First-principles data

When Mg2HgTe3 [#9] is calculated with PET-OMAD-S (machine-learned potential), the average volume per atom is 34 A^3/atom. We ran mBEEF on cubic BP (shear strain of +4.5% between the [110] and [001] directions) and found that its computed direct gap E_g,dir is 3.156 eV. When BP (F-43m) is measured, the smallest direct gap is 4.25 eV (film, photo- and electroreflectance). We ran r2SCAN+rVV10 on SnZnTe2 [#156] and found that its average volume per atom is 33 A^3/atom. We ran HSE on Mg8SeSTe6 [#6] and found that its computed direct gap E_g,dir is 3.284 eV. We ran r²SCAN on Al4CO4 [#82] and found that its frequency of the lowest Γ-point optical mode (negative values denote imaginary frequencies) is 272.3 cm^-1. When ZrCuSn [#186] (+1% equibiaxial strain in (0001)) is calculated with PET-OMAD-S (machine-learned potential), the elastic strain energy is 2.570 meV/atom and the mean biaxial stress (tension positive) is 2.226 GPa. When Al3PSb2 [P3m1] (-1.6% uniaxial strain along [0001]) is calculated with LDA, the computed direct gap E_g,dir is 0.204 eV. When SiZr2TiO8 [#35] is calculated with MACE-MPA-0 (machine-learned potential) (remark: without LO-TO splitting), the highest-frequency Γ mode without LO–TO splitting is 787 cm^-1. When ordered Ga0.4In0.6N [#160] is calculated with MACE-MPA-0 (machine-learned potential), the frequency of the lowest Γ-point optical mode (negative values denote imaginary frequencies) is 53.13 cm^-1. When TaPd [#129] (-0.8% [100] uniaxial strain) is calculated with HSE, the computed bandgap is 0.0 eV. When NbCr3 [Immm] is calculated with GGA-PBEsol, the frequency of the lowest Γ-point optical mode (negative values denote imaginary frequencies) is 199.5 cm^-1. We ran MS-PBEl on TaVMoP3 [#8] (remark: doubtful: it includes the strain energy of another functional's geometry) and found that its formation enthalpy is -0.7 eV atom⁻¹.